Calculated properties

compound, space group, case, functional, result, measured
ordered PbS0.5Se0.5, "P4/mmm, No. 123", "arsenic incorporated on the sulfur sublattice (AsS), 10% As doping", GGA-PBEsol, lattice constant a 4.238 Å; lattice constant c 6.018 Å; mean distance from the doped site to its 6 nearest neighbours 2.963 Å; change in volume per atom -0.288 %, -
trigonal Mg3Bi2, -, "copper incorporated on the magnesium sublattice (CuMg) (6-fold site), site fraction 1/18", GGA-PBEsol, lattice constant a 4.647 Å; lattice constant c 7.240 Å; mean distance from the doped site to its 6 nearest neighbours 2.975 Å; change in volume per atom -1.647 %, -
ThZn4, "I4/mmm, No. 139", "(001) biaxial strain, ε∥ = -1.5%", GGA-PBEsol, lattice constant a 4.155 Å; lattice constant c 10.32 Å, "unstrained ThZn4 (body-centred tetragonal, I4/mmm): a = 4.273, c = 10.309 Å"
PbSiC2, "R3m, No. 160", "indium incorporated on the lead sublattice (InPb), ε_biaxial = -1%, strain plane (0001) in the ordered-cell basis, doping level 1/7", GGA-PBE, lattice constant a 3.384 Å; lattice constant c 17.08 Å; mean distance from the doped site to its 4 nearest neighbours 2.187 Å; change in volume per atom 0.083 %, -
orthorhombic Ni2Ge, -, -, GGA-PBE, lattice constant a 5.148 Å; lattice constant b 3.833 Å; lattice constant c 7.283 Å; density 8.782 g/cm³; mean distance to the nearest neighbour 2.391 Å; shortest distance between two atoms 2.375 Å, -
ordered HgS0.2Se0.4Te0.4, "R3m, No. 160", -, GGA-PBE, lattice constant a 4.507 Å; lattice constant c 55.31 Å; density 7.414 g/cm³; mean distance to the nearest neighbour 2.710 Å; shortest distance between two atoms 2.577 Å, -
Pt5InP, "P4/mmm, No. 123", -, GGA-PBE, lattice constant a 3.995 Å; lattice constant c 7.077 Å, "a = 3.947, c = 6.974 Å (tetragonal 1-5-1 layered structure, 300 K, synchrotron powder XRD)"
WMoS3Se, P3m1, "Bi substituting for Se (next to 3 W), 16.7% Bi", PBE+D3(BJ), lattice constant a 3.178 Å; lattice constant c 24.84 Å; mean distance from the doped site to its 3 nearest neighbours 2.903 Å; change in volume per atom 1.161 %, -
Ta2Si3C5, "R3m, No. 160", -, GGA-PBEsol, lattice constant a 3.169 Å; lattice constant c 40.73 Å, -
MgZn5O6, "P3m1, No. 156", -, GGA-PBEsol, lattice constant a 3.246 Å; lattice constant c 15.59 Å, -
GaAl3PAs3, R3m, -, GGA-PBE, lattice constant a 4.015 Å; lattice constant c 39.33 Å, -
ordered Hf0.5Ti0.5O2, "I-4m2, No. 119", "vanadium incorporated on the titanium sublattice, site fraction 1/5", GGA-PBE, lattice constant a 3.914 Å; lattice constant c 10.08 Å; mean distance from the doped site to its 6 nearest neighbours 1.964 Å; change in volume per atom -0.482 %, -
ordered In0.5Ga0.5Se, "P-6m2, No. 187", "magnesium incorporated on the gallium sublattice (MgGa), site fraction 1/8", PBE+D3(BJ), lattice constant a 3.930 Å; lattice constant c 16.12 Å; mean distance from the doped site to its 4 nearest neighbours 2.566 Å; change in volume per atom 0.292 %, -
TiIrO4, "Cmmm, No. 65", "rhodium incorporated on the iridium sublattice (RhIr), site fraction 1/4", GGA-PBEsol, lattice constant a 6.415 Å; lattice constant b 6.453 Å; lattice constant c 3.051 Å; mean distance from the doped site to its 6 nearest neighbours 1.976 Å; change in volume per atom -0.475 %, -
ordered Hf0.5Ti0.5GeSi, "F222, No. 22", "zirconium incorporated on the titanium sublattice (ZrTi), site fraction 1/6", r2SCAN meta-GGA, lattice constant a 5.042 Å; lattice constant b 8.652 Å; lattice constant c 8.856 Å; mean distance from the doped site to its 10 nearest neighbours 2.851 Å; change in volume per atom 1.219 %, -
BiRuAl2O6, "R3, No. 146", "manganese incorporated on the aluminum sublattice (MnAl) (site 2 of 2), 12.5% Mn doping", GGA-PBEsol, lattice constant a 5.197 Å; lattice constant c 13.43 Å; mean distance from the doped site to its 6 nearest neighbours 1.976 Å; change in volume per atom 0.272 %, -
MgGeN2, "R-3m, No. 166", -, GGA-PBE, lattice constant a 2.992 Å; lattice constant c 15.03 Å, -
AuBr, -, "sulfur incorporated on the bromine sublattice (SBr) in a sheet, site fraction 1/18", GGA-PBEsol, lattice constant a 5.849 Å; lattice constant b 5.764 Å; height between the outermost atoms 4.168 Å; mean distance from the doped site to its 2 nearest neighbours 2.260 Å; change in area per atom -0.157 %, -
Ga2AlAs3, P63mc, "In substituting for Ga (site 2 of 2), 1 in 12", r2SCAN meta-GGA, lattice constant a 4.014 Å; lattice constant c 19.85 Å; mean distance from the doped site to its 4 nearest neighbours 2.603 Å; change in volume per atom 1.256 %, -
MgZn3S4, Pm, "As substituting for S (site 1 of 4), 1 in 16", GGA-PBEsol, lattice constant a 6.247 Å; lattice constant b 3.865 Å; lattice constant c 6.721 Å; mean distance from the doped site to its 4 nearest neighbours 2.470 Å; change in volume per atom 1.208 %, -
TiTaMo6, P4/mmm, "Pb substituting for Ti, 1 in 4", GGA-PBE, lattice constant a 4.515 Å; lattice constant c 6.390 Å; mean distance from the doped site to its 8 nearest neighbours 2.829 Å; change in volume per atom 1.487 %, -
ordered In0.5Ga0.5As, "P3m1, No. 156", "aluminum incorporated on the gallium sublattice (AlGa), site fraction 1/9", GGA-PBEsol, lattice constant a 4.144 Å; lattice constant c 6.846 Å; mean distance from the doped site to its 4 nearest neighbours 2.498 Å; change in volume per atom 0.053 %, -
TaNb2BiO10, "Amm2, No. 38", "hafnium incorporated on the niobium sublattice (HfNb) (site 1 of 2), site fraction 1/4", GGA-PBE, lattice constant a 7.359 Å; lattice constant b 7.341 Å; lattice constant c 9.754 Å; mean distance from the doped site to its 5 nearest neighbours 2.012 Å; change in volume per atom 3.998 %, -
YScAl4N6, Cm, "O substituting for N (site 2 of 4), 1 in 18", GGA-PBEsol, lattice constant a 5.695 Å; lattice constant b 10.05 Å; lattice constant c 4.990 Å; mean distance from the doped site to its 4 nearest neighbours 1.991 Å; change in volume per atom -0.390 %, -
Ge, -, "substitutional arsenic atom (AsGe), 3.12% As doping", GGA-PBE, lattice constant a 5.789 Å; mean distance from the doped site to its 4 nearest neighbours 2.553 Å; change in volume per atom 1.120 %, -
ordered Ta0.25Nb0.75SSe, "P3m1, No. 156", "nitrogen incorporated on the sulfur sublattice (NS) (site 1 of 4), 8.33% N doping", PBE+D3(BJ), lattice constant a 3.356 Å; lattice constant c 23.93 Å; mean distance from the doped site to its 3 nearest neighbours 2.040 Å; change in volume per atom -0.541 %, -
Cd3Zn3S5Te, P3m1, -, GGA-PBE, lattice constant a 4.100 Å; lattice constant c 20.15 Å, -
ZrPtSi2, "Pmn21, No. 31", "arsenic incorporated on the silicon sublattice (AsSi) (next to 4 Pt, 3 Si and 3 Zr), 6.25% As doping", DFT-LDA, lattice constant a 4.074 Å; lattice constant b 5.716 Å; lattice constant c 5.294 Å; mean distance from the doped site to its 10 nearest neighbours 2.719 Å; change in volume per atom 0.847 %, -
ordered W0.75Mo0.25S1.25Se0.75, "Cm, No. 8", "phosphorus incorporated on the sulfur sublattice (PS) (site 5 of 5), 20% P doping", PBE+D3(BJ), lattice constant a 25.03 Å; lattice constant b 3.210 Å; lattice constant c 5.547 Å; mean distance from the doped site to its 3 nearest neighbours 2.430 Å; change in volume per atom -1.139 %, -
Ti2NbMoAl12, "Pmmm, No. 47", -, GGA-PBEsol, lattice constant a 3.803 Å; lattice constant b 7.604 Å; lattice constant c 8.511 Å, -
Cs2S3, "Cmc21, No. 36", -, GGA-PBE, lattice constant a 7.827 Å; lattice constant b 11.16 Å; lattice constant c 8.410 Å; density 3.272 g/cm³; mean distance to the nearest neighbour 2.642 Å; shortest distance between two atoms 2.101 Å, "a = 7.712, b = 10.939, c = 8.111 Å (diffraction, on the paper's own axes), density 3.47 g/cm³"
B19 WIr, Pmma, -, GGA-PBE, lattice constant a 4.476 Å; lattice constant b 2.784 Å; lattice constant c 4.851 Å; density 20.66 g/cm³; mean distance to the nearest neighbour 2.735 Å; shortest distance between two atoms 2.735 Å, "a = 4.452, b = 2.76, c = 4.811 Å (diffraction, on the paper's own axes)"